Simulation summary

W₂CuNi (space group P4/mmm) / r2SCAN / average volume per atom: 13 Å³/atom
T-yttrium niobate, biaxial ε_∥ = +1.6%, (001) plane / PBEsol / average volume per atom: 12 Å³/atom; vs observed: unstrained YNbO4 (C2/c): volume = 12.36 Å³/atom (diffraction)